Calculated properties

## Ti4CN (I-4m2)
PET-OMat-S (machine-learned potential) results
volume: 13.1 Å³/atom

## Ti3InO6 (R3)
PBE results
density of states within about 0.4 eV of the Fermi level: 0.563 states/eV per atom
spin polarisation near the Fermi level: 65.78 %
largest spin moment on one atom: 0.694 μB
energy of mixing from In2O3 and Ti2O3 in the R-3c structure: 91.48 meV/atom

## spherocobaltite (cobaltous carbonate), B_C, B doping level: 12.5%
PBEsol results
remark: not the ground state
net spin moment of the cell: 25 μB
largest spin moment on one atom: 2.538 μB

## Na4OBr2(001) (I4/mmm), 14.5 Å thick
PBE results
theoretical band gap: 2.22 eV

## TaSiC2(11-20) (P3m1), 6.4 Å thick
PBEsol results
work function: 4.18 eV

## InGaAl2O6 (Cm)
r2SCAN+D4 results
remark: doubtful: it includes the strain energy of another functional's geometry
formation energy: -2.60 eV/atom

## ordered LiZn0.5Cd0.5P (P-4m2)
PBE results
highest zone-centre vibration of the computed cell: 367.1 cm⁻¹
energy of mixing from LiZnP and LiCdP in the F-43m structure: 10.16 meV/atom

## InCr3O4Cl4 (Fmm2), sheet, 1 layer
PBE+U results
largest spin moment on one atom: 2.957 μB

## TaVN(100) (P4/nmm), 4.6 Å thick
PET-OMat-S (machine-learned potential) results
surface energy: 2.68 J/m2

## YCl3 (C2/m), sheet, 2 layers
HSE06@PBE results
theoretical band gap: 6.41 eV

## ordered W0.75Mo0.25S1.25Se0.75 (P3m1), Se_W⁰ (site 2 of 3), vs. pure elements, 36 atoms/cell
PBE+D3(BJ) results
remark: doubtful
formation energy: 5.39 eV

## PrSbTe(100) (P4/nmm), 4.3 Å thick
PBEsol results
mean distance to the nearest neighbour: 2.998 Å
distance between the film's outermost nuclei: 3.723 Å
shortest distance between two atoms: 2.915 Å

## MnFe2Ni3(001) (P2/m), 18.2 Å thick
MEAM (force field) results
surface energy: 1.89 J/m2

## ordered K2Zn1.5Cd0.5O3 (P1)
PBEsol results
density: 4.260 g/cm³
mean distance to the nearest neighbour: 2.158 Å
lattice constant a: 6.001 Å
lattice constant b: 6.315 Å
lattice constant c: 6.383 Å
mean distance from Cd to its 4 nearest neighbours: 2.198 Å

## SnPb5Cd2Se2Te6 (Fmmm)
PBEsol results
mean distance from Sn to its 6 nearest neighbours: 3.142 Å

## coesite (SiO2) (C2/c)
PBEsol results
formation energy: -2.86 eV/atom
lab value: formation enthalpy = -906 kJ/mol, or -3.13 eV/atom (coesite)

## HfMoN2 (P-6m2), neutral Mo vacancy, 32-atom cell
SCAN results
density of states within about 0.4 eV of the Fermi level: 0.448 states/eV per atom

## ZrTi2FeNi2(010) (P21/m), 6.2 Å thick
PBEsol results
remark: doubtful
surface energy: 2.21 J/m2

## Al2NP (R-3m), S_P, 1 of 7 replaced
MACE-MPA-0 (machine-learned potential) results
substitution energy: -0.85 eV

## ordered Ta0.25Nb0.75C (C2/m)
r2SCAN results
density of states within about 0.4 eV of the Fermi level: 0.343 states/eV per atom

## Ge3Si7 (Cm)
PBE results
lattice constant a: 13.03 Å
lattice constant b: 3.929 Å
lattice constant c: 9.623 Å

## Co2Cu(10-10) (P-3m1), 10.7 Å thick
PBEsol results
work function: 4.62 eV

## tetragonal CrB (I41/amd), (110) surface, 5.1 Å film
revPBE results
remark: doubtful
work function: 4.86 eV
lab value: CrB (Cmcm): work function = 3.03 eV (298 K)

## TiMoN(110) (I41md), 5.9 Å thick
PBEsol results
density of states within about 0.2 eV of the Fermi level: 0.955 states/eV per atom

## LiFeI4 (C2/m)
rev-vdW-DF2 results
net magnetic moment: 0.72 μB/atom

## ScAlN2 (P4/mmm), (110) surface, 12.8 Å film
LDA results
electron affinity: 2.76 eV

## ordered In0.25Ga0.75Sb (P-43m)
PET-OMat-S (machine-learned potential) results
Poisson's ratio (Hill average): 0.256
Vickers hardness (empirical estimate): 3.736 GPa
longitudinal speed of sound in a polycrystal: 3.764 km/s
transverse speed of sound in a polycrystal: 2.156 km/s
elastic Debye temperature: 225.5 K

## ordered In0.5GaAl0.5O3 (R3)
SevenNet-0 (machine-learned potential) results
formation energy: -2.05 eV/atom

## GeBi2Te4 (R-3m), sheet, 1 layer
r2SCAN+rVV10 results
theoretical band gap: 1.25 eV
lab value: bulk GeBi2Te4 (R-3m): band gap = 0.2 eV

## Lu4Pt2CoNiSb4 (R3m)
MACE-MPA-0 (machine-learned potential) results
remark: doubtful: the cell and its end members may not have kept one structure
energy of mixing from Lu2PtNiSb2 and Lu2PtCoSb2 in the R3m structure: -3.178 meV/atom

## ordered Ga0.5Al0.5As (Cm)
PET-MAD-S 1.6+D3(BJ) (machine-learned potential) results
volume: 22.5 Å³/atom

## titanium orthosilicate(100) (Cmmm), 6.3 Å thick
PET-OMat-S (machine-learned potential) results
surface energy: 0.40 J/m2